{"formula": "W2NiB2", "sg": "Immm", "xc": "PBE", "cell volume per atom [A^3/atom]": 10.4}
{"formula": "Mn2OCl2", "sg": "Fdd2, no. 43", "xc": "r²SCAN", "cell volume per atom [A^3/atom]": 17.9}
{"formula": "U2BC2", "sg": "I4/mmm, no. 139", "xc": "r²SCAN", "cell volume per atom [A^3/atom]": 13.1}
{"formula": "CsAgMg2Te3", "sg": "Ama2, no. 40", "xc": "r²SCAN+rVV10", "cell volume per atom [A^3/atom]": 35.5}
{"formula": "Ca3N", "sg": "P63/mcm, no. 193", "xc": "r²SCAN+rVV10", "cell volume per atom [A^3/atom]": 29.1}
{"formula": "LaPtI", "sg": "Pnma", "xc": "PBE", "cell volume per atom [A^3/atom]": 29.6}
{"formula": "Pt5Cu4Sb", "sg": "P4/m", "xc": "r²SCAN", "cell volume per atom [A^3/atom]": 14.3}
{"formula": "Ac2Ti3O9", "sg": "P4/mmm, no. 123", "xc": "r²SCAN+U", "cell volume per atom [A^3/atom]": 13.1}
{"formula": "V3O2F4", "sg": "Pmn21", "xc": "r²SCAN+rVV10", "cell volume per atom [A^3/atom]": 11.2}
{"formula": "Fe8Sn", "sg": "R-3, no. 148", "xc": "r²SCAN", "cell volume per atom [A^3/atom]": 12.6}
{"formula": "NiP2", "sg": "P-1", "xc": "r²SCAN", "cell volume per atom [A^3/atom]": 14.4, "measured": "NiP2 (C2/c): volume 14.50 Å³/atom (diffraction)"}
{"formula": "CuBe2BS4", "sg": "Pmn21", "xc": "r²SCAN", "cell volume per atom [A^3/atom]": 14.3}